First-principles data

formula, symmetry, system, method, result, experiment
calcium ferrate(IV), "Pm-3m, cubic", keeping the BaFeO3 lattice, PBEsol, lowest optical phonon frequency at Γ (imaginary shown as negative) -84.34 cm⁻¹, -
CdBe2S2Se, C222, -, PBEsol, lowest optical phonon frequency at Γ (imaginary shown as negative) 38.66 cm⁻¹; average electronic part of the relative permittivity 8.126; polarization-averaged long-wavelength refractive index 2.851, -
Nb2H (niobium hydride), "C222, orthorhombic", -, PET-OMAD-S (machine-learned potential), lowest optical phonon frequency at Γ (imaginary shown as negative) -52.23 cm⁻¹, -
As3 In5 P1 Sb1, "R3m, rhombohedral", -, r²SCAN, lowest optical phonon frequency at Γ (imaginary shown as negative) 29.01 cm⁻¹, -
Mo-Ru-Cu compound Mo2RuCu, "Fm-3m, cubic", -, r²SCAN, lowest optical phonon frequency at Γ (imaginary shown as negative) -127.6 cm⁻¹, -
SrZnO2, R-3m, -, r2SCAN+D4, lowest optical phonon frequency at Γ (imaginary shown as negative) 118.8 cm⁻¹; average electronic part of the relative permittivity 3.202; polarization-averaged long-wavelength refractive index 1.789; refractive index difference ne − no 0.142, -
CuAu-ordered copper aluminum diselenide, "P-4m2, tetragonal", -, r²SCAN, "lowest optical phonon frequency at Γ (imaginary shown as negative) 75.12 cm⁻¹; lattice thermal conductivity (κxx + κyy + κzz)/3 at 300 K 8.467 W m⁻¹ K⁻¹; κL (⊥ c, 300 K) 9.319 W m⁻¹ K⁻¹; lattice thermal conductivity κL along c at 300 K 6.763 W m⁻¹ K⁻¹; isotropic average of the lattice thermal conductivity tensor at 300 K in the absence of isotopic disorder 8.607 W m⁻¹ K⁻¹", -
Li4SrAs2 (lithium strontium arsenide), "R-3m, rhombohedral", -, PBEsol, "lowest optical phonon frequency at Γ (imaginary shown as negative) 88.52 cm⁻¹; average electronic part of the relative permittivity 8.591; lattice thermal conductivity (κxx + κyy + κzz)/3 at 300 K 3.429 W m⁻¹ K⁻¹; κL (⊥ c, 300 K) 3.740 W m⁻¹ K⁻¹; lattice thermal conductivity κL along c at 300 K 2.805 W m⁻¹ K⁻¹; isotropic average of the lattice thermal conductivity tensor at 300 K in the absence of isotopic disorder 3.451 W m⁻¹ K⁻¹", -
monoclinic barium bismuthate, "C2/m, monoclinic", -2% equibiaxial strain in (001), r²SCAN, lowest optical phonon frequency at Γ (imaginary shown as negative) 70.75 cm⁻¹, -
LiAgO (lithium silver oxide), "F-43m, cubic", -, LDA, lowest optical phonon frequency at Γ (imaginary shown as negative) 95.71 cm⁻¹, -
Ga1 S1 Se1 Tl1, "C2/m, monoclinic", +3% [100] uniaxial strain, r2SCAN+rVV10, lowest optical phonon frequency at Γ (imaginary shown as negative) 35.52 cm⁻¹, -
SnGe2Si2, Imm2, -, PET-OMAD-S (machine-learned potential), lowest optical phonon frequency at Γ (imaginary shown as negative) 48.96 cm⁻¹, -
K1 Na2 O1 P1 S3, "Cm, monoclinic", "biaxially strained by +4.5% in the (001) plane, cell otherwise fixed", r²SCAN, lowest optical phonon frequency at Γ (imaginary shown as negative) 63.24 cm⁻¹; average electronic part of the relative permittivity 3.077; polarization-averaged long-wavelength refractive index 1.754, -
pyrite-type palladium diselenide, -, P = 4 GPa, PBEsol, lowest optical phonon frequency at Γ (imaginary shown as negative) 56.20 cm⁻¹, -
Pd-Au-Sn compound PdAu4Sn, "C2/m, monoclinic", +2.25% equibiaxial strain in (010), HSE06, lowest optical phonon frequency at Γ (imaginary shown as negative) 37.65 cm⁻¹, -
W3NbSi2C6, P3m1, -, r²SCAN, lowest optical phonon frequency at Γ (imaginary shown as negative) 43.87 cm⁻¹, -
B2 O6 Pt1 Sr1, "R-3, rhombohedral", P = 4 GPa, PBEsol, lowest optical phonon frequency at Γ (imaginary shown as negative) 124.3 cm⁻¹; average electronic part of the relative permittivity 4.470; polarization-averaged long-wavelength refractive index 2.114; refractive index difference ne − no -0.400, -
Cu-Rh compound CuRh3, "I4/mmm, tetragonal", -, PBEsol, lowest optical phonon frequency at Γ (imaginary shown as negative) 179.4 cm⁻¹; phonon-induced electrical resistivity parallel to the basal plane at 300 K 9.649 μΩ·cm; phonon contribution to the c-axis resistivity at 300 K 26.53 μΩ·cm; electron-phonon interaction constant lambda 0.353; electronic mean free path at T = 300 K 6.035 nm, -
yttrium niobate, "I4_1/amd, tetragonal", -, PBEsol, lowest optical phonon frequency at Γ (imaginary shown as negative) 83.02 cm⁻¹; average electronic part of the relative permittivity 4.085; polarization-averaged long-wavelength refractive index 2.021; refractive index difference ne − no 0.163, -
HfV2O7, Pa-3, -, PBEsol, lowest optical phonon frequency at Γ (imaginary shown as negative) 47.37 cm⁻¹; average electronic part of the relative permittivity 4.099; polarization-averaged long-wavelength refractive index 2.025; refractive index difference ne − no 0.000, -
MnZnSi (manganese zinc silicide), "I4/mmm, tetragonal", -, r²SCAN, lowest optical phonon frequency at Γ (imaginary shown as negative) 80.28 cm⁻¹, -
As1 In3 N2, "P6_3mc, hexagonal", -, r²SCAN, lowest optical phonon frequency at Γ (imaginary shown as negative) 23.89 cm⁻¹, -
CuSc4AlTe8, P-42m, -, r²SCAN, lowest optical phonon frequency at Γ (imaginary shown as negative) 22.09 cm⁻¹, -
Cd3HgMn2Te6 (cadmium mercury manganese telluride), "P3m1, trigonal", keeping the Cd3HgZn2Te6 lattice, SevenNet-0+D3(BJ) (machine-learned potential), lowest optical phonon frequency at Γ (imaginary shown as negative) 12.04 cm⁻¹, -
Br2 O2 Pb2 Sr1, "C2/m, monoclinic", keeping the SrPb2O2Cl2 lattice, r2SCAN+rVV10, lowest optical phonon frequency at Γ (imaginary shown as negative) 39.44 cm⁻¹, -
löllingite-type ruthenium diarsenide, -, +1% [001] uniaxial strain, PBEsol, lowest optical phonon frequency at Γ (imaginary shown as negative) 128.6 cm⁻¹; lattice thermal conductivity (κxx + κyy + κzz)/3 at 300 K 35.39 W m⁻¹ K⁻¹; isotropic average of the lattice thermal conductivity tensor at 300 K in the absence of isotopic disorder 37.84 W m⁻¹ K⁻¹, "unstrained RuAs2 (Pnnm): thermal conductivity 16 W/(m K) (polycrystal, 295 K, laser flash)"
Al4 N1 P2 Sb1, "P-4m2, tetragonal", -, PET-MAD-S 1.6 (machine-learned potential), lowest optical phonon frequency at Γ (imaginary shown as negative) 70.63 cm⁻¹, -
CdZn2Se3 (cadmium zinc selenide), "Imm2, orthorhombic", -, r²SCAN, lowest optical phonon frequency at Γ (imaginary shown as negative) 51.23 cm⁻¹; lattice thermal conductivity (κxx + κyy + κzz)/3 at 300 K 7.756 W m⁻¹ K⁻¹; isotropic average of the lattice thermal conductivity tensor at 300 K in the absence of isotopic disorder 7.976 W m⁻¹ K⁻¹, -
orthorhombic hydrogen chloride, -, P = 1 GPa, HSE06+D3, lowest optical phonon frequency at Γ (imaginary shown as negative) 68.37 cm⁻¹, -
In2GeO, R-3m, -, MACE-MPA-0 (machine-learned potential), lowest optical phonon frequency at Γ (imaginary shown as negative) 18.63 cm⁻¹, -
K2 O5 S1 Se1, "P1, triclinic", -, HSE06, lowest optical phonon frequency at Γ (imaginary shown as negative) 53.48 cm⁻¹, -
Zr2TaN3, Immm, on the lattice of Zr2VN3, MACE-MPA-0 (machine-learned potential), lowest optical phonon frequency at Γ (imaginary shown as negative) 17.58 cm⁻¹, -